PbReO4Cl (Pmn21): calculated and measured properties

### Volume
| source | value | notes |
|---|---|---|
| r2SCAN meta-GGA | 17.42 Å³/atom | calculated |
| DFT (PBE) | 19.89 Å³/atom | calculated |
| r2SCAN+rVV10 | 16.62 Å³/atom | calculated |
| HSE06+D3 | 16.92 Å³/atom | calculated |
| measured | 17.10 Å³/atom | 173 K, diffraction |